Formula  Symmetry  System  Theory  Result  experimental value
Fe (iron)  I4/mmm, No. 139  biaxially strained by +0.8% in the (001) plane  PBE  near-Fermi-level density of states (DOS, window half-width ≈ 0.4 eV) 1.336 states/eV per atom; ω_max(Γ) of the simulation cell 265.1 cm-1; maximum spin magnetic moment on a single atom 1.588 μB; strain energy Es 2.117 meV/atom; average in-plane normal stress (+ tensile, − compressive) 3.758 GPa  unstrained Fe (γ (fcc)): ordered moment = 0.7 μB (for Fe, precipitates in fcc copper, 1.5-4.6 K, neutron diffraction)
CuAl2-type CrSb2  I4/mcm  spins alternating (110) planes  WC  near-Fermi-level density of states (DOS, window half-width ≈ 0.4 eV) 0.680 states/eV per atom; maximum spin magnetic moment on a single atom 2.266 μB  CrSb2 (marcasite, Pnnm): ordered moment = 1.94 μB (for Cr, neutron diffraction)